## MgIn$_{2}$S$_{4}$ [P6$_{3}$mc]
rev-vdW-DF2 results
E$_{form}$: -0.86 eV per atom

## PtTaF6 [C2/m], -1.2% biaxial strain in the (100) plane
DFT-LDA results
DOS within ~0.2 eV of E$_{F}$: 0.462 states/eV per atom
energy relative to the unstrained structure: 0.759 meV atom⁻¹
average in-plane normal stress (+ tensile, − compressive): -0.809 GPa

## Cr3Ir13 [Amm2]
GGA-PBEsol results
remark: doubtful
V/N: 13.6 A^3/atom

## ordered Cd$_{0.75}$Hg$_{0.25}$S$_{0.5}$Te$_{0.5}$ [Pmm2]
GGA-PBEsol results
E$_{form}$: -0.38 eV per atom

## Mn$_{3}$Sn$_{2}$ [Pnma]
GGA-PBEsol results
net magnetization: 1.32 μB/atom

## FeCoGa [P6$_{3}$/mmc]
MACE-MPA-0 (machine-learned potential) results
V/N: 12.2 A^3/atom

## Ba$_{2}$CdSeO$_{6}$ [Fm$\bar{3}$m]
r²SCAN results
E$_{form}$: -1.95 eV per atom

## pyrochlore-type In$_{2}$Si$_{2}$O$_{7}$, P = 15 GPa
GGA-PBEsol results
conduction-band effective mass: 0.30 m_e

## CuAu-ordered CuInS2 [P-4m2], +0.5% uniaxial strain along [110]
r²SCAN results
V/N: 21.2 A^3/atom
lab value: unstrained CuInS2 (I-42d): volume = 21.04 Å³/atom (diffraction)

## Te$_{4}$As$_{3}$PSe$_{2}$ [Cm]
HSE06+D3(BJ) results
calculated E$_{gap}$: 0.55 eV

## In$_{4}$AlN$_{3}$As$_{2}$ [Cm], -1% [010] uniaxial strain
GGA-PBEsol results
DOS within ~0.2 eV of E$_{F}$: 0.102 states/eV per atom
energy relative to the unstrained structure: 0.509 meV atom⁻¹
uniaxial stress (tension positive): -0.859 GPa

## SbP$_{3}$ [R3]
OFR2 results
E$_{form}$: 0.08 eV per atom

## PtMo$_{2}$Se$_{4}$Te$_{2}$ [P3m1]
rev-vdW-DF2 results
calculated E$_{gap}$: 0.00 eV

## Bi$_{12}$HfO$_{20}$ [I23], under biaxial strain of +1.2% in the (001) plane
r²SCAN results
calculated minimum direct band gap: 3.159 eV

## MoN [P63/mmc], +0.8% uniaxial strain along [1-100]
r2SCAN+SOC results
calculated E$_{gap}$: 0.00 eV
lab value: unstrained MoN (P63mc): band gap = 0 eV (a metal, no gap)

## MoO$_{3}$ [Cmcm], -1% [100] uniaxial strain
r2SCAN+rVV10 results
first-shell O bond distance (max.): 1.937 Å
average lateral strain: 0.204 %

## Ta4Mn [I4/m]
HSE results
elastic tensor component C$_{33}$: 328.8 GPa
elastic tensor component C$_{44}$: 86.68 GPa
ν (Hill average): 0.330
longitudinal sound speed in the polycrystalline material: 4.595 km/s
shear sound speed (polycrystalline): 2.313 km/s
Θ$_{D}$ (elastic): 302.4 K

## BaYAgTe$_{3}$ [Cmcm]
GGA-PBEsol results
G$_{H}$: 20.33 GPa
E$_{Hill}$: 52.16 GPa
ν (Hill average): 0.283
longitudinal sound speed in the polycrystalline material: 3.236 km/s
shear sound speed (polycrystalline): 1.780 km/s

## Zr$_{4}$ZnC$_{2}$Bi [P$\bar{6}$m2], under biaxial strain of +1% in the (10$\bar{1}$0) plane
r²SCAN results
lattice constant c: 14.53 Å
volumetric mass density: 7.588 g/cm³
mean NN distance: 2.501 Å
shortest Bi–X distance (X in the first shell): 3.166 Å
first-shell Bi bond distance (max.): 3.427 Å
out-of-plane strain ε$_{⊥}$ for the (10$\bar{1}$0) orientation: -0.766 %

## CoCu$_{5}$Al$_{4}$ [P3m1]
r²SCAN results
volumetric mass density: 6.181 g/cm³
mean NN distance: 2.562 Å
unit-cell edge length a: 2.664 Å
lattice constant c: 21.18 Å
⟨d$_{NN}$⟩ (Co site, 12-fold coordination): 2.604 Å

## SnGe4S3Te2 [R3m], +1.6% biaxial strain in the (0001) plane
DFT-LDA results
calculated E$_{gap}$: 0.20 eV

## SrMoPO$_{2}$ [P4/mmm], P = 16 GPa
GGA-PBEsol results
calculated E$_{gap}$: 0.00 eV

## WCd$_{6}$ [Fm$\bar{3}$m]
DFT-LDA results
DOS within ~0.2 eV of E$_{F}$: 0.575 states/eV per atom

## In4Al2PAs5 [P3m1]
r²SCAN results
E$_{form}$: -0.44 eV per atom

## Hf$_{3}$Ir$_{5}$ [Pbam]
r²SCAN results
volumetric mass density: 18.98 g/cm³
mean NN distance: 2.731 Å
unit-cell edge length a: 5.620 Å
unit-cell edge length b: 11.15 Å
lattice constant c: 4.179 Å
average distance from the Ir site to its first coordination shell: 2.876 Å

## ordered Ag$_{2}$Te$_{0.5}$S$_{2.5}$ [I4/m]
r²SCAN results
V/N: 19.4 A^3/atom

## Ti$_{3}$Nb$_{2}$C$_{4}$ [C2/m], under biaxial strain of -2.4% in the (010) plane
r²SCAN results
DOS within ~0.2 eV of E$_{F}$: 0.328 states/eV per atom
energy relative to the unstrained structure: 23.32 meV atom⁻¹
average in-plane normal stress (+ tensile, − compressive): -13.66 GPa

## FeNbO4 [P-1]
r²SCAN results
net magnetization: 0.00 μB/atom

## Sr3Al [P4/mmm]
DFT-LDA results
bulk modulus: 24 GPa

## Ti$_{2}$Co$_{3}$Ge [P6$_{3}$/mmc]
SevenNet-0 (machine-learned potential) results
lowest ω$_{opt}$(Γ) (< 0 if imaginary): 80.76 cm^-1

## α-Pt$_{2}$Si
r²SCAN results
V/N: 15.4 A^3/atom
lab value: volume = 15.49 Å³/atom (diffraction)

## TlAsP$_{2}$Te$_{6}$ [P2$_{1}$]
GGA-PBEsol results
volumetric mass density: 6.264 g/cm³
mean NN distance: 2.548 Å
unit-cell edge length a: 7.125 Å
unit-cell edge length b: 7.762 Å
lattice constant c: 10.61 Å
lattice parameter β (conventional cell): 90.19 deg